Computed values

C15 Mg2La | r²SCAN | near-Fermi-level density of states (DOS, window half-width ≈ 0.4 eV) 0.886 states/eV per atom | energy relative to the Cmcm phase -121.1 meV atom⁻¹
NbV3O8 in Immm | PW91 | near-Fermi-level density of states (DOS, window half-width ≈ 0.4 eV) 0.447 states/eV per atom | spin polarization ratio near the Fermi energy 88.69 % | maximum spin magnetic moment on a single atom 1.316 μ_B
PtMn in P4/mmm, sheared by +1.5% between the [100] and [001] axes | GGA-PBE | near-Fermi-level density of states (DOS, window half-width ≈ 0.4 eV) 0.546 states/eV per atom | maximum spin magnetic moment on a single atom 3.520 μ_B | E(ε) − E(0) 1.189 meV atom⁻¹ | shearing stress (τ) 1.753 GPa; vs experiment: unstrained PtMn (P4/mmm): ordered moment = 4.3 μB (powder, for Mn, 295 K, neutron diffraction)
Ti2NbN3 in Pmmm | GGA-PBEsol | near-Fermi-level density of states (DOS, window half-width ≈ 0.4 eV) 0.424 states/eV per atom
EuBi3 in P4/mmm, +1.5% (001) biaxial strain | WC | near-Fermi-level density of states (DOS, window half-width ≈ 0.4 eV) 1.118 states/eV per atom | maximum spin magnetic moment on a single atom 6.745 μ_B
Cu6AsPO8 in P23 | rSCAN (remark: doubtful) | near-Fermi-level density of states (DOS, window half-width ≈ 0.4 eV) 0.129 states/eV per atom
SnTe2 in Fd-3m, -1.5% (001) biaxial strain | LDA | near-Fermi-level density of states (DOS, window half-width ≈ 0.4 eV) 0.629 states/eV per atom | ⟨σ_∥⟩ (tension positive) -0.769 GPa
CuRh2Se4 in Fd-3m, 20 GPa | GGA-PBEsol | near-Fermi-level density of states (DOS, window half-width ≈ 0.4 eV) 0.394 states/eV per atom
MnCo2NiAl4 in Cmmm, Cmmm configuration, 71% heteroatomic pairs | revPBE | near-Fermi-level density of states (DOS, window half-width ≈ 0.4 eV) 0.538 states/eV per atom | spin polarization ratio near the Fermi energy -23.41 % | maximum spin magnetic moment on a single atom 1.365 μ_B
PdCrO2 in C2/m, +3% [010] uniaxial strain, lateral dimensions fixed | GGA-PBE (remark: doubtful: the average over energy may be far from the value at the Fermi level itself, and can even change the other way) | near-Fermi-level density of states (DOS, window half-width ≈ 0.4 eV) 0.323 states/eV per atom
LaAl2B in P6222 | LDA | near-Fermi-level density of states (DOS, window half-width ≈ 0.4 eV) 0.484 states/eV per atom
NaLiNbO2 in Cm, in the NaLiVO2 lattice | GGA-PBEsol | near-Fermi-level density of states (DOS, window half-width ≈ 0.4 eV) 0.345 states/eV per atom
Au3CuSn4 in Pmma, +3% [001] uniaxial strain, lateral dimensions fixed | r²SCAN | near-Fermi-level density of states (DOS, window half-width ≈ 0.4 eV) 0.354 states/eV per atom
Ga5AlN4P2 in P3m1, -3% (0001) biaxial strain | GGA-PBE | near-Fermi-level density of states (DOS, window half-width ≈ 0.4 eV) 0.094 states/eV per atom | E(ε) − E(0) 21.46 meV atom⁻¹ | ⟨σ_∥⟩ (tension positive) -7.953 GPa
Ru3RhCo2Al6 in Cmmm, -0.8% biaxial strain in the (001) plane | GGA-PBEsol | near-Fermi-level density of states (DOS, window half-width ≈ 0.4 eV) 0.625 states/eV per atom | E(ε) − E(0) 2.002 meV atom⁻¹ | ⟨σ_∥⟩ (tension positive) -3.119 GPa
Ru2Ir3Si10 in I4/mmm, in the Ru2Co3Si10 lattice | SCAN | near-Fermi-level density of states (DOS, window half-width ≈ 0.4 eV) 0.351 states/eV per atom
TiVO4 in I41md | GGA-PBE | near-Fermi-level density of states (DOS, window half-width ≈ 0.4 eV) 0.311 states/eV per atom | spin polarization ratio near the Fermi energy 87.39 % | maximum spin magnetic moment on a single atom 0.753 μ_B | energy difference ΔE with respect to the Pmn21 ordered configuration -2.399 meV atom⁻¹
Ca2IrO4 in Cmce | optB88-vdW | near-Fermi-level density of states (DOS, window half-width ≈ 0.4 eV) 0.502 states/eV per atom
Cu3Zn3OS5 in P3m1, 1 GPa | r2SCAN+D3(BJ) | near-Fermi-level density of states (DOS, window half-width ≈ 0.4 eV) 0.212 states/eV per atom
WMo2VSe8 in P-6m2 | rVV10 | near-Fermi-level density of states (DOS, window half-width ≈ 0.4 eV) 0.178 states/eV per atom | spin polarization ratio near the Fermi energy -22.80 % | maximum spin magnetic moment on a single atom 0.812 μ_B
Zr2TiMoS8 in P2/m, -2% uniaxial strain along [100] | rev-vdW-DF2 | near-Fermi-level density of states (DOS, window half-width ≈ 0.4 eV) 0.395 states/eV per atom | E(ε) − E(0) 3.615 meV atom⁻¹ | uniaxial normal stress (compression negative) -2.801 GPa
PbSi5Ge6 in P3m1, uniaxial strain ε = -2% along [0001] | AM05 | near-Fermi-level density of states (DOS, window half-width ≈ 0.4 eV) 0.101 states/eV per atom | E(ε) − E(0) 3.446 meV atom⁻¹ | uniaxial normal stress (compression negative) -2.336 GPa
W3ZrS6Se2 in Imm2 | rev-vdW-DF2 | near-Fermi-level density of states (DOS, window half-width ≈ 0.4 eV) 0.313 states/eV per atom
Sr2Ag5Zn5 in P6mm, +0.5% (0001) biaxial strain | PW91 (remark: doubtful) | near-Fermi-level density of states (DOS, window half-width ≈ 0.4 eV) 0.474 states/eV per atom